formula  space group  system  expt.  functional  remark  result
tetragonal BaTiO3  -  under biaxial strain of -1% in the (001) plane  unstrained BaTiO3 (P4mm): a = 4.01 Å, density 6.017 g/cm³  DFT-PBE  -  lattice constant a 3.951 Å; lattice constant c 4.305 Å; density 5.761 g/cm³; mean distance to the nearest neighbour 2.079 Å; shortest distance from Ba to its first shell of neighbours 2.805 Å; longest distance from Ba to its first shell of neighbours 3.043 Å
mackinawite (FeS)  -  using the FeSe cell parameters  -  r2SCAN+rVV10  doubtful  elastic constant C13 -1.09 GPa; elastic constant C33 2.77 GPa; elastic constant C44 5.16 GPa; Poisson's ratio (Hill average) 0.175
BPO4  P21  under 15 GPa pressure  -  DFT-PBE  -  calculated smallest direct gap 7.395 eV
ordered Ge0.9Si0.1  R3m  biaxially strained by +3% in the (10-10) plane, cell otherwise fixed  -  Tersoff (force field)  -  energy relative to the unstrained cell 22.97 meV/atom; mean in-plane stress, positive in tension 5.132 GPa
Ba2Hf7S16  R-3  -  -  DFT (LDA)  doubtful: it includes the strain energy of another functional's geometry  formation energy -1.8 eV per atom
B3NAsSb  P3m1  -  -  DFT-PBEsol  -  density of states within about 0.2 eV of the Fermi level 0.136 states/eV per atom
theta-Al2O3  C2/m  -2% biaxial strain in the (001) plane  -  DFT-PBE  -  longest distance from O to its first shell of neighbours 1.989 Å; strain normal to the (001) plane 1.122 %
CrTiZrN3  Imm2  -  -  SevenNet-0 (machine-learned potential)  -  shear modulus (Hill average) 93.81 GPa; Young's modulus (Hill average) 251.5 GPa; Poisson's ratio (Hill average) 0.341; longitudinal speed of sound in a polycrystal 7.916 km/s; transverse speed of sound in a polycrystal 3.892 km/s; elastic Debye temperature 595.8 K
BaCuAs  P63/mmc  under 1 GPa pressure  -  DFT (r2SCAN)  -  density of states within about 0.2 eV of the Fermi level 0.070 states/eV per atom
HfVSe4  Pc  -  -  LAK  doubtful: it includes the strain energy of another functional's geometry  formation energy -0.9 eV per atom
AgCu2Sn  Pmn21  under biaxial strain of -0.5% in the (001) plane  -  DFT-PBEsol  -  lattice constant a 4.415 Å; lattice constant b 5.000 Å; lattice constant c 5.545 Å; density 9.596 g/cm³; mean distance to the nearest neighbour 2.702 Å; shortest distance from Cu to its first shell of neighbours 2.684 Å
InAl3O6  R32  -2% biaxial strain in the (0001) plane  -  DFT-PBEsol  -  volume 9 Å³ per atom
Ga2AlBP4  Pmm2  -  -  r2SCAN+D3(BJ)  -  electron effective mass 0.34 electron masses
beta-Si3N4  P63/m  biaxially strained by +1% in the (10-10) plane, cell otherwise fixed  Si3N4 (amorphous): electron mass 0.5 m_e (film, approximate value)  PBE+D3(BJ)  -  electron effective mass 0.50 electron masses
ZrSi2O6  C222  under biaxial strain of +1.2% in the (001) plane  -  DFT-PBEsol  -  longest distance from O to its first shell of neighbours 1.627 Å; strain normal to the (001) plane -1.571 %
spinel ZnIn2O4  -  -2.4% strain applied along the [001] axis  -  DFT-PBE  -  energy relative to the unstrained cell 2.989 meV/atom; uniaxial stress, positive in tension -2.826 GPa
FePO4-II  -  under biaxial strain of -2% in the (001) plane  FePO4 (Pnma): ordered moment 4.15 μB (for Fe, at 2 K, by neutron diffraction, on a powder)  DFT-PBE  -  largest spin moment on one atom 4.001 μB; energy relative to the unstrained cell 7.157 meV/atom; mean in-plane stress, positive in tension -4.820 GPa
ordered Cd0.75Zn0.25Se0.5Te0.5  Cm  [001] axis strained by -3%, remaining dimensions unchanged  -  DFT (LDA)  -  electron effective mass 0.06 electron masses
GaP  -  sheared by +4.5% between the [110] and [001] axes  GaP (F-43m): electron mass 0.25 m_e (n-type, cyclotron mass, B along [100], pulsed-field cyclotron resonance)  PBEsol+D3(BJ)  doubtful  electron effective mass 0.19 electron masses
CdAl2SnO6  P-3m1  under biaxial strain of +0.75% in the (0001) plane  -  r2SCAN+D3(BJ)  -  lattice constant a 3.178 Å; density 5.513 g/cm³; mean distance to the nearest neighbour 1.909 Å; shortest distance from Al to its first shell of neighbours 1.696 Å; longest distance from Al to its first shell of neighbours 1.894 Å
ordered Sn0.25Ge0.25Si0.5O2  Pmmm  -  -  PET-OMat-S (machine-learned potential)  -  volume 10 Å³ per atom
orthorhombic Ca2Si  Pnma  [010] axis strained by -3%, remaining dimensions unchanged  unstrained Ca2Si (Pnma): band gap 0.9 eV (298 K, from conductivity slope or optical absorption edge, not stated which)  HSE06@PBE  -  calculated smallest direct gap 0.812 eV
KLi6BiO6  R-3m  -  -  revPBE+D3(BJ)  doubtful: it includes the strain energy of another functional's geometry  formation energy -1.8 eV per atom
B2 AgMg  -  -  -  DFT-PBEsol  -  density of states within about 0.2 eV of the Fermi level 0.288 states/eV per atom; mean Fermi velocity 12.60 10⁵ m/s
ordered Ba0.5Ca0.5RuO3  Imm2  using the BaSrRu2O6 cell parameters  -  DFT-PBE  -  magnetic moment 0.4 μB per atom
LaYCo6Sn4  P6/mmm  -  -  PET-OMat-S (machine-learned potential)  -  formation energy -0.1 eV per atom
Sn3S4Se2  Cm  under biaxial strain of -0.75% in the (001) plane  -  PBE+D3(BJ)  -  volume 23 Å³ per atom
Hg2B2O5  P-1  -  -  DFT-PBE  -  calculated band gap 2.6 eV
NiAuSn8  C222  on the lattice of PdAuSn8  -  DFT-PBE  -  density of states within about 0.2 eV of the Fermi level 0.402 states/eV per atom
AlSb  Cmcm  -1.5% strain applied along the [010] axis  -  PET-OMat-S (machine-learned potential)  -  lowest optical phonon at the zone centre (negative if imaginary) 45.52 cm⁻¹
InAlO3  R32  -  -  DFT-PBEsol  -  electron effective mass 0.26 electron masses
YScO3  P63/mmc  under biaxial strain of +3% in the (0001) plane  -  DFT (LDA)  -  volume 13 Å³ per atom